rocksalt cadmium monoxide | MACE-MPA-0 (machine-learned potential) | volume per atom: 13.6 Å³ per atom; vs experiment: volume 12.94 Å³/atom (diffraction)
rhombohedral ordered In0.5Al0.5ScO3 (R3, No. 146) | SevenNet-l3i5 (machine-learned potential) | volume per atom: 11.3 Å³ per atom